First-principles data

Task: estimate the DFT-PBE result for monoclinic ZnSnO3 (space group C2/m) (under 1.5 GPa pressure) (remark: doubtful: the differences between the cells may be largely numerical noise or rounding).
Answer: hole mass (harmonic mean over directions) 3.040 m_e

Q: What does DFT-PBEsol give for InGaPSb (space group R3m)?
A: The lattice constant a is 4.213 Å, the lattice constant c is 21.13 Å, the density is 5.174 g/cm³, the mean distance to the nearest neighbour is 2.552 Å, the shortest distance from Ga to its first shell of neighbours is 2.513 Å and the longest distance from Ga to its first shell of neighbours is 2.648 Å.

Measurements on Fe2As (P4/nmm) find a band gap of 0 eV (metallic, no gap).
Q: What does DFT-PBEsol give for Fe2As (space group P4/nmm)?
A: The calculated band gap is 0.0 eV.

Q: What does DFT-PBEsol give for trigonal TiSiC2 (space group P3m1) (P3m1 site ordering, fraction of unlike pairs = 12%)?
A: The calculated band gap is 0.6 eV.